First-principles data

compound & symmetry & system & measured & method & remark & result \\
\hline
KLiTe & P4/nmm & +2% biaxial strain in the (001) plane & - & PBEsol & without LO-TO splitting & highest-frequency Γ mode without LO–TO splitting 335 cm⁻¹ \\
w-BN & P63mc & - & BN (hexagonal (h-BN), P63/mmc): smallest direct gap = 6.45 eV (film, doped, 300 K, photocurrent excitation spectroscopy) & B3LYP & - & theoretical direct band gap 10.39 eV \\
hexagonal HfTi3AlN3 & No. 187 & - & - & optB88-vdW & - & formation energy per atom -1.77 eV/atom \\
Cu2InGaO4 & P-3m1 & - & - & PBE & - & formation energy per atom -1.14 eV/atom \\
SrZn2P2 & P-3m1 & +3% shear strain between [11-20] and [0001] & - & LDA & - & harmonic mean of the directional hole effective masses 0.213 m₀; elastic strain energy 2.308 meV atom⁻¹; shearing stress (τ) 1.267 GPa \\
trigonal W3Re7 & No. 156 & - & - & PBEsol & - & formation energy per atom 0.16 eV/atom \\
cubic TiAl2 & No. 225 & - & - & PET-OMat-S (machine-learned potential) & without LO-TO splitting & highest-frequency Γ mode without LO–TO splitting 324 cm⁻¹ \\
cubic cesium lead triiodide & No. 221 & - & - & HSE06 & - & theoretical direct band gap 1.668 eV \\
HfZrGeO6 & P3m1 & - & - & PBE & - & mass per unit volume 7.680 g/cc; average nearest-neighbour interatomic distance 2.124 angstrom; lattice constant a 3.552 angstrom; c 8.672 angstrom; average distance from the Ge site to its 8 nearest neighbors 2.118 angstrom \\
rhombohedral bismuth(III) selenide & - & - & Bi2Se3 (R-3m): Young's modulus = 70 GPa (360 nm film on c-plane sapphire, nanoindentation) & PBE+D3 & - & polycrystalline shear modulus in the Voigt-Reuss-Hill approximation 21.47 GPa; VRH Young's modulus 52.75 GPa; C11 84.11 GPa; C12 22.01 GPa; C13 19.15 GPa; C33 33.06 GPa \\
trigonal In2GaPSb2 & No. 156 & - & - & PET-OMat-S (machine-learned potential) & - & bulk modulus B 44 GPa \\
monoclinic Ga3Al3N5Sb & No. 8 & - & - & PET-OMAD-S (machine-learned potential) & - & polycrystalline shear modulus in the Voigt-Reuss-Hill approximation 70.26 GPa; VRH Young's modulus 178.1 GPa \\
MgHgSe2 & P-6m2 & - & - & PBE+D3(BJ) & - & theoretical bandgap 0.25 eV \\
orthorhombic SnTiO2Se & No. 25 & - & - & vdW-DF-cx & - & cell volume per atom 17.2 Å^3/atom \\
tungsten telluride & - & atomically thin sheet, -1.6% uniaxial strain in its plane, at right angles to a shortest lattice vector & - & HSE06@PBE & doubtful: the step to a band edge, which was taken from another method's bands, may not hold here & electron affinity χ 3.12 eV \\
CdZn3O4 & Amm2 & - & - & PBE & - & cell volume per atom 13.5 Å^3/atom \\
shandite Co3Sn2S2 & - & +4.5% biaxial strain in the (10-10) plane & unstrained Co3Sn2S2 (R-3m): volume = 15.54 Å³/atom (diffraction) & MACE-MPA-0 (machine-learned potential) & - & cell volume per atom 16.5 Å^3/atom \\
rock-salt scandium bismuthide & - & -0.5% uniaxial strain along [111] & - & PBEsol & without LO-TO splitting & highest-frequency Γ mode without LO–TO splitting 198 cm⁻¹ \\
Zr4Co7Ge6 & Im-3m & +1% uniaxial strain along [110] & - & PET-OMAD-S (machine-learned potential) & - & cell volume per atom 13.9 Å^3/atom \\
trigonal ordered In0.25Sc0.25Al0.5N & No. 156 & -1% biaxial strain in the (10-10) plane & - & SevenNet-l3i5 (machine-learned potential) & - & elastic strain energy 2.174 meV atom⁻¹; ⟨σ∥⟩ (tension positive) -2.705 GPa \\
monoclinic ordered MgGe0.5Si0.5N2 & No. 7 & - & - & revPBE+D3(BJ) & doubtful: it includes the strain energy of another functional's geometry & formation energy per atom -0.99 eV/atom \\
trigonal AgNi & No. 156 & - & - & EAM (force field) & - & C44 33.98 GPa; ν_VRH 0.354; polycrystalline longitudinal elastic wave velocity vl 4.162 km/s; speed of sound (shear waves, polycrystal) 1.978 km/s; Debye temperature derived from elastic moduli 271.8 K \\
monoclinic AuAg9InSn & No. 6 & - & - & PBEsol & - & lattice constant a 5.870 angstrom; unit cell dimension b 4.083 angstrom; c 9.225 angstrom; mass per unit volume 11.07 g/cc; average nearest-neighbour interatomic distance 2.882 angstrom; conventional-cell β 108.2 deg \\
hexagonal TaMo2N3 & No. 187 & +2% uniaxial strain along [0001] & - & PET-OMat-S (machine-learned potential) & - & elastic strain energy 8.251 meV atom⁻¹; applied uniaxial stress (σ > 0 for tension) 12.61 GPa \\
hexagonal potassium lithium sulfate & - & - & - & PBEsol+D3 & - & formation energy per atom -2.02 eV/atom \\
trigonal WSiC2 & No. 156 & -0.5% biaxial strain in the (0001) plane & - & PET-OMat-S (machine-learned potential) & - & elastic strain energy 0.702 meV atom⁻¹; ⟨σ∥⟩ (tension positive) -1.949 GPa \\
tetragonal ordered Hf0.5Zr0.5O2 & No. 115 & +2.4% biaxial strain in the (001) plane, other dimensions held & - & GW (G₀W₀@PBE) & - & theoretical direct band gap 5.498 eV \\
Sb2O3 & Fd-3m & +0.5% biaxial strain in the (001) plane & - & r²SCAN+D3(BJ) & doubtful & harmonic mean of the directional hole effective masses 2.078 m₀ \\
monoclinic Sc3In3AlN7 & No. 8 & +3% biaxial strain in the (001) plane, other dimensions held & - & MACE-MPA-0 (machine-learned potential) & - & elastic strain energy 27.03 meV atom⁻¹; ⟨σ∥⟩ (tension positive) 11.23 GPa \\
CrTiNbN3 & P-3m1 & P-3m1 order with 0% unlike pairs & - & PBEsol & - & magnetic moment per atom 0.35 μB/atom \\
trigonal MoSnTe4 & No. 156 & - & - & rev-vdW-DF2 & - & cell volume per atom 28.4 Å^3/atom \\
hexagonal NbSSe & No. 187 & +1% uniaxial strain along [1-100] & - & PBE+D3(BJ) & - & lattice constant a 3.380 angstrom; c 12.18 angstrom; mass per unit volume 5.655 g/cc; average nearest-neighbour interatomic distance 2.529 angstrom; shortest S–X distance (X in the first shell) 2.477 angstrom; longest S–neighbour distance in the first coordination sphere 2.484 angstrom \\